1. LiMgAlF6 in #150: DD-r2SCANH difference between the lowest direct and fundamental band gaps (E_dir − Eg) in DD-r2SCANH 0.00 eV
2. ordered HfTe0.5SeS0.5 in #10, temperature: 300, bands: hse06, doping: 20: Boltzmann transport at a constant relaxation time (r2SCAN's bands fitted to HSE06's, with spin-orbit coupling) Seebeck coefficient at 300 K and an electron concentration of 10²⁰ cm⁻³ in the constant relaxation time approximation -121 uV/K, conductivity effective mass at an electron concentration of 10²⁰ cm⁻³ and 300 K 0.54 m0, Nv*K* for electrons (n = 10²⁰ cm⁻³, T = 300 K) 2.4, maximum n-type power factor at 300 K (τ = 10 fs) 14.1 μW/(cm K²), maximum n-type power factor along the best axis at 300 K (τ = 10 fs) 36.2 μW/(cm K²), ratio of the maximum n-type power factor along the best axis to the worst-axis power factor at the same carrier concentration and 300 K 65.9
3. PaTe5 in #63: r2SCAN+rVV10 formation enthalpy -0.52 eV/atom
4. NaCl-type LaN: r2SCAN+rVV10 volume 18.5 Å³ per atom [experiment: volume = 18.62 Å³/atom (diffraction)]